formula  symmetry  system  measured  method  remark  result
HfSiC2  P-4m2, #115  -  -  DFT-PBEsol  -  mass per unit volume 7.351 g/cm^3; nearest-neighbor distance averaged over all atoms 1.994 Å; a 3.292 Å; cell parameter along the c axis 4.806 Å; mean bond length between the Hf site and its 4 nearest neighbours 2.139 Å
HfSnTe4  I-4  -  -  PET-OMAD-S (machine-learned potential)  -  frequency of the lowest Γ-point optical mode (negative values denote imaginary frequencies) 35.02 cm-1
GaAl2P2As  I-4m2, #119  -  -  BLYP+D3  -  K_0 72 GPa
LiCdAs  F-43m  on the lattice of LiZnAs  -  DFT-PBEsol  -  nearest-neighbor distance averaged over all atoms 2.550 Å; mean bond length between the Cd site and its 4 nearest neighbours 2.550 Å
chalcopyrite copper indium telluride  -  -  a = 6.179, c = 12.36 Å, density 6.02 g/cm³ (chalcopyrite)  DFT-PBEsol  -  a 6.182 Å; cell parameter along the c axis 12.39 Å; mass per unit volume 6.080 g/cm^3; nearest-neighbor distance averaged over all atoms 2.620 Å
ZrTaCN  P4/mmm, #123  -  -  DFT-PBEsol  without LO-TO splitting  highest phonon wavenumber at q = 0 (without LO–TO splitting) 611 cm-1
Ga3P2As  P3m1, #156  -  -  PET-OMAD-S (machine-learned potential)  without LO-TO splitting  highest phonon wavenumber at q = 0 (without LO–TO splitting) 358 cm-1
tetragonal strontium tungstate  -  -  bulk modulus 64 GPa  DFT-PBEsol  -  K_0 72 GPa
calcium digermanide (CaGe2)  R-3m, #166  on the lattice of CaSi2  -  DFT-PBEsol  -  density of states N(E) averaged over approximately E_F ± 0.2 eV 0.214 states/eV per atom; average v_F 4.511 10⁵ m/s; orientationally averaged unscreened plasma frequency 2.444 eV; Drude ħω_p (c-axis component) 3.048 eV; mean ρ_0 × λ over crystal directions 44.75 10⁻¹⁶ Ω m²; basal-plane ρλ 54.44 10⁻¹⁶ Ω m²
WMoC2  P-6m2  -  -  DFT-PBEsol  -  a 2.895 Å; cell parameter along the c axis 5.633 Å; mass per unit volume 12.34 g/cm^3; nearest-neighbor distance averaged over all atoms 2.185 Å
fcc palladium  -  -  -  DFT (LDA)  doubtful  density of states N(E) averaged over approximately E_F ± 0.4 eV 1.617 states/eV per atom
lanthanum hexaboride (LaB6)  Pm-3m, #221  at 10 GPa  LaB6 (Pm-3m) at ambient pressure: volume 10.26 Å³/atom (diffraction)  PET-OMat-S (machine-learned potential)  -  average volume per atom 9.7 Å³ per atom
TiSiC2  R3m, #160  +0.75% biaxial strain in the (0001) plane  -  DFT (r2SCAN)  -  average volume per atom 11.9 Å³ per atom
B1 yttrium arsenide  -  -  volume 24.21 Å³/atom (diffraction)  SCAN  -  average volume per atom 24.6 Å³ per atom
InB3P4  P-43m, #215  -  -  PET-OMAD-S (machine-learned potential)  -  ΔH_f 0.02 eV per atom
TaVWC2  R3m, #160  on the lattice of HfVWC2  -  DFT-PBEsol  -  resistivity ρ at 300 K 47.4 μΩ cm